Simulation summary

* iridarsenite (IrAs2), on the r2SCAN structure: HISS theoretical Eg 1.50 eV; vs observed: optical gap = 1.0 eV (298 K, approximate)
* potassium indium sulfide KInS2 (C2/c), on the r2SCAN+rVV10 structure: DD-RSH-CAM with spin-orbit coupling theoretical Eg 4.18 eV
* Hg3AsS4Cl (P63mc), on the r2SCAN structure: PBE0 theoretical Eg 3.01 eV; vs observed: band gap = 2.41 eV (optical absorption)
* zirconium selenide ZrSe3 (P21/m), on the r2SCAN+rVV10 structure: an optimally tuned hybrid with spin-orbit coupling theoretical Eg 1.10 eV; vs observed: optical gap = 1.2 eV (ZrSe3 type, optical absorption)
* Li4GeS4 (Pnma): PBE0 theoretical Eg 4.38 eV; vs observed: band gap = 4.13 eV (orthorhombic)
* cubic SrTiO3 (Pm-3m): revPBE+D3 theoretical Eg 1.91 eV; vs observed: band gap = 3.3 eV (perovskite)
* beta-pyrochlore KOs2O6: DFT (PBEsol) theoretical Eg 0.00 eV; vs observed: band gap = 0 eV (β-pyrochlore, a metal, no gap)
* pyrite-type OsTe2: PBE0 theoretical Eg 1.22 eV
* rubidium tin bromide RbSn2Br5 (I4/mcm), on the r2SCAN+rVV10 structure: LC-ωPBE theoretical Eg 7.50 eV; vs observed: optical gap = 3.2 eV (powder, optical spectroscopy)
* cesium yttrium mercury selenide CsYHgSe3 (Cmcm), on the r2SCAN+rVV10 structure: QSGW with the vertex theoretical Eg 3.06 eV; vs observed: band gap = 2.54 eV (orthorhombic, single crystal, (001) face, measured on (001) crystal face)
* colquiriite-type LiSrAlF6: HSE06+D3 theoretical Eg 9.86 eV; vs observed: optical gap = 10.4 eV (optical absorption edge)
* chalcopyrite AgInSe2 (I-42d): HSE06 hybrid DFT theoretical Eg 0.97 eV; vs observed: band gap = 1.19 eV (optical transmission edge)
* skutterudite CoAs3, on the r2SCAN structure: PBEsol-1/2 theoretical Eg 0.29 eV; vs observed: band gap = 0.18 eV (skutterudite, polycrystal, hot-pressed, thermal gap from resistivity)
* zinc-blende AlAs (F-43m), on the r2SCAN structure: G0W0@PBE theoretical Eg 2.30 eV; vs observed: band gap = 2.2 eV (0 K)
* neighborite (NaMgF3): vdW-DF2 theoretical Eg 6.71 eV
* Sr2Si5N8 (Pmn21), on the r2SCAN structure: DD-r2SCANH with spin-orbit coupling theoretical Eg 5.35 eV; vs observed: optical gap = 4.68 eV (at an unstated temperature, by diffuse reflection, on a powder)